α-SnO (P4/nmm): theory against experiment

Debye temperature
- calculated, r2SCAN+rVV10: 274 K
- expt.: 335 K (polycrystal, from elastic constants, ultrasonic pulse-echo speeds of sound)
- expt.: 245 K
- expt.: 203 K (for Sn, Mössbauer Debye temperature of Sn site, Mössbauer spectroscopy)
- expt.: 204 K (crystalline, from Sn-119 recoil-free fraction, Mossbauer f-factor)

Cohesive energy
- calculated, RPA, on the r2SCAN+rVV10 structure: 4.29 eV/atom
- calculated, PBE: 4.41 eV/atom
- calculated, AFQMC, on the r2SCAN structure: 4.51 eV/atom
- calculated, r2SCAN+rVV10: 4.58 eV/atom
- calculated, r2SCAN: 4.41 eV/atom
- expt.: 4.3188 eV per atom (tetragonal, 0 K)
- expt.: 4.3 eV per atom (heat of atomization of crystalline solid)
- expt.: 837.1 kJ/mol, or 4.338 eV per atom (atomisation enthalpy at 298 K)
- expt.: 833 kJ/mol, or 4.32 eV per atom (heats of formation)

Density
- calculated, r2SCAN: 6.25 g/cm³
- calculated, r2SCAN+D3(BJ): 6.496 g/cm³
- calculated, r2SCAN+U+rVV10: 6.52 g/cm³
- calculated, HSE06+D3: 6.81 g/cm³
- calculated, PBE+D3(BJ): 6.397 g/cm³
- calculated, PBEsol: 6.51 g/cm³
- calculated, HSE06: 6.17 g/cm³
- calculated, PBE: 5.9 g/cm³
- calculated, r2SCAN+U: 6.25 g/cm³
- calculated, vdW-DF-cx: 6.5 g/cm³
- calculated, PBE0: 6.16 g/cm³
- calculated, r2SCAN0: 6.32 g/cm³
- calculated, r2SCAN+rVV10: 6.52 g/cm³
- calculated, r2SCANh: 6.27 g/cm³
- expt.: 6.446 g/cm³ (tetragonal)
- expt.: 6.45 g/cm³ (tetragonal, 298 K)

Band gap
- calculated, PBE+rVV10L: 0.00 eV
- calculated, r2SCAN0: 1.41 eV
- calculated, PBEsol: 0.00 eV
- calculated, PBE: 0.50 eV
- calculated, HSE06: 0.44 eV
- calculated, BLYP: 0.15 eV
- calculated, vdW-DF-cx: 0.00 eV
- calculated, AM05: 0.09 eV
- calculated, PW91: 0.00 eV
- calculated, LDA: 0.19 eV
- calculated, r2SCAN, corrected for spin-orbit coupling: 0.36 eV
- calculated, r2SCAN: 0.37 eV
- calculated, MVS: 0.00 eV
- calculated, SCAN: 0.21 eV
- expt.: 0.7 eV

Lattice constant c
- calculated, r2SCAN+D4: 4.813 Å
- calculated, optB88-vdW: 4.931 Å
- calculated, r2SCAN0: 4.982 Å
- calculated, HSEsol: 4.81 Å
- calculated, r2SCAN: 4.945 Å
- calculated, vdW-DF2: 5.512 Å
- calculated, vdW-DF-cx: 4.725 Å
- calculated, AM05: 4.85 Å
- calculated, PBEsol: 4.749 Å
- calculated, vdW-DF3-opt2: 4.846 Å
- calculated, HSE06: 5.021 Å
- calculated, BEEF-vdW: 5.26 Å
- calculated, LDA: 4.656 Å
- calculated, PBE: 5.074 Å
- expt.: 4.816 Å (litharge type (B10))
- expt.: 4.83 Å (romarchite)

Formation energy
- calculated, r2SCAN+D3(BJ): -1.425 eV/atom
- calculated, r2SCAN, corrected for spin-orbit coupling: -1.349 eV/atom
- calculated, r2SCAN+rVV10, corrected for spin-orbit coupling: -1.414 eV/atom
- calculated, PBEsol+D3: -1.376 eV/atom
- calculated, PBE: -1.261 eV/atom
- calculated, MACE-MPA-0 (a learned potential that was trained on PBE), at its own relaxed structure and not DFT's: -1.242 eV/atom
- calculated, BEEF-vdW, with its ensemble's spread: -1.309 eV/atom
- calculated, r2SCAN: -1.361 eV/atom
- calculated, rVV10: -1.444 eV/atom
- calculated, HSE06: -1.211 eV/atom
- calculated, r2SCANh: -1.333 eV/atom
- calculated, r2SCAN+U+rVV10: -1.452 eV/atom
- calculated, PBE0: -1.224 eV/atom
- calculated, PBEsol: -1.324 eV/atom
- expt.: -280.7 kJ/mol, or -1.455 eV/atom (formation enthalpy, 298 K)
- expt.: -67.7 kcal/mol, or -1.47 eV/atom (formation enthalpy, 291 K)
- expt.: -285.8 kJ/mol, or -1.481 eV/atom (formation enthalpy, 298 K)